[PET-OMat-S (machine-learned potential)] Pd8Cr (I4/mmm) (remark: not the ground state): cell volume per atom = 14.8 Å^3/atom
[PET-OMat-S (machine-learned potential)] ordered Zr0.5Ti0.5Ni2Al (P4/mmm): cell volume per atom = 13.5 Å^3/atom
[r2SCAN] AuLa3S6 (P-1): cell volume per atom = 26.0 Å^3/atom
[r2SCAN] GaTi2 (Cmcm): cell volume per atom = 16.1 Å^3/atom; vs lab value: GaTi2 (P63/mmc): volume 16.15 Å³/atom (diffraction)